First-principles data

| Crystal | Symmetry | Case | Method | Remark | Result | expt. |
|---|---|---|---|---|---|---|
| Hf3GeO8 | P-43m | neutral Hf vacancy, 24-atom cell, from the pure elements | r2SCAN+rVV10 | doubtful: it includes the strain energy of another functional's geometry | formation energy 18.01 eV | - |
| Rh1 Ti1 | P-6m2 | (11-20) surface plane, 8.6 Å slab | WC | - | work function 3.93 eV | - |
| Al1 B2 In3 N6 | P31m | - | DFT-PBE | - | electron effective mass 0.15 electron masses | - |
| LaVGe3 | P63/mmc | - | DFT (LDA) | - | density of states within about 0.4 eV of the Fermi level 0.488 states/eV per atom | - |
| chalcopyrite CuGaSe2 | I-42d | (110) surface, 5.9 Å film | WC | - | electron affinity 4.66 eV | CuGaSe2 (I-42d): electron affinity = 4 eV |
| Ag3 Au1 Mg4 | Im-3m | Cu_Mg, 1 out of 16 | DFT-PBEsol | doubtful | density of states within about 0.4 eV of the Fermi level 0.315 states/eV per atom | - |
| Fe1 Ni2 Zn1 | Pmmm | (1 1 0) surface plane, 6.1 Å slab | DFT-PBEsol | - | magnetic moment 0.92 μB per atom | - |
| MnSn2 | I4/mcm | (101) surface, 6.2 Å film | DFT-r2SCAN | - | magnetic moment 1.00 μB per atom | - |
| Cd1 O2 Zn1 | P3m1 | (11-20) surface plane, 6.9 Å slab | HSE03 | - | electron affinity 4.66 eV | - |
| Cd1 Hg1 S5 Zn3 | R3m | (11-20) surface plane, 3.9 Å slab | rev-vdW-DF2 | - | ionization energy 5.97 eV | - |
| P2 S2 Se1 Y4 | P-42m | - | PET-MAD-S 1.6 (machine-learned potential) | - | volume 30.3 Å³ per atom | - |
| Co8 Nb3 | C2/m | (1 0 0) surface plane, 8.0 Å slab | DFT-PBE | - | work function 4.27 eV | - |
| Ge1 O6 Ti2 | C2 | - | DFT-PBEsol | doubtful: the cell and its end members may not have kept one structure | energy of mixing from TiO2 and GeO2 in the P3221 structure 1.223 meV/atom | - |
| ZrPCl | P3m1 | - | PET-OMAD-S+D3(BJ) (machine-learned potential) | - | volume 21.5 Å³ per atom | - |
| Al2 Cu1 O2 S2 | Imma | As_S, 1 out of 8 | DFT-PBEsol | - | lattice constant a 5.851 Å; lattice constant b 7.251 Å; lattice constant c 8.602 Å; mean distance from the doped site to its 5 nearest neighbours 2.444 Å; change in volume per atom 1.140 % | - |
| Mo5 Ti1 | P2/m | - | WC | - | density of states within about 0.2 eV of the Fermi level 0.622 states/eV per atom | - |
| HfO2 | P42/nmc | (100) surface, 7.1 Å film | DFT-PBE | doubtful: it includes the strain energy of another functional's geometry | surface energy 0.97 J/m² | - |
| K2SiF6 | - | (110) film, about 12 Å thick | DFT-HSE06 | - | computed smallest direct gap 8.733 eV | - |
| rutile TiO2 | P42/mnm | (110) surface, 9.7 Å film | r2SCAN+rVV10 | - | ionization energy 7.72 eV | ionisation energy = 8.2 eV ((110) face) |
| rutile MnF2 | - | V_F×, calculated in a cell of 24 atoms | DFT-PBE | - | mean outward shift of the defect site's first shell of neighbours -0.103 Å; largest shift of a host atom 0.122 Å | - |
| Al1 B4 N5 | R3m | - | DFT-PBE | - | formation energy -1.00 eV per atom | - |
| LaNi2Si2 | - | (100) film, about 8 Å thick (on the ordered crystal's own axes), with Sr for the outermost La | r2SCAN+rVV10 | - | work function 3.72 eV | - |
| Fe3 Ni2 | Immm | - | MEAM (force field) | doubtful: it relaxed to a cell whose proportions differ from the given one's by over 8% | lowest optical phonon at the zone centre (negative if imaginary) 122.1 cm⁻¹ | - |
| Mo2 Nb1 S8 W1 | Pm | 2D form, 2-layer stack | PBE+D3(BJ) | - | density of states within about 0.2 eV of the Fermi level 0.316 states/eV per atom | - |
| Mg2 Pt1 Si1 | P63/mmc | (10-10) surface plane, 3.7 Å slab | DFT-PBE | doubtful | density of states within about 0.2 eV of the Fermi level 0.460 states/eV per atom | - |
| Al2 Ga1 P3 | P1 | Zn_Al (site 2 of 4), 1 out of 8 | DFT-r2SCAN | doubtful: it includes the strain energy of another functional's geometry | substitution energy 1.64 eV | - |
| Li4MgHg2Ge | R3m | (11-20) surface, 4.6 Å film | r2SCAN+SOC | - | work function 3.46 eV | - |
| Si1 V1 Zr1 | P4/nmm | - | DFT-PBEsol | doubtful: it includes the strain energy of another functional's geometry | formation energy -0.80 eV per atom | - |
| S1 Se3 W2 | P-3m1 | V_W× (next to 6 Se), calculated in a cell of 36 atoms | DFT (LDA) | doubtful | net spin moment of the cell 0.290 μB; largest spin moment on one atom 0.047 μB | - |
| InAl2P2As | P3m1 | (11-20) surface, 8.0 Å film | HSE06@PBE | - | electron affinity 3.91 eV | - |
| wurtzite ZnO | - | (10-10) surface plane, 8.5 Å slab | DFT (LDA) | - | electron affinity 5.25 eV | electron affinity = 4.6 eV (single crystal, (10-10) face, sputtered and annealed, extrapolated to time zero after annealing, ARUPS) |
| Al1 In1 N2 | P3m1 | (11-20) surface plane, 10.0 Å slab | DFT-r2SCAN | doubtful: it includes the strain energy of another functional's geometry | surface energy 1.49 J/m² | - |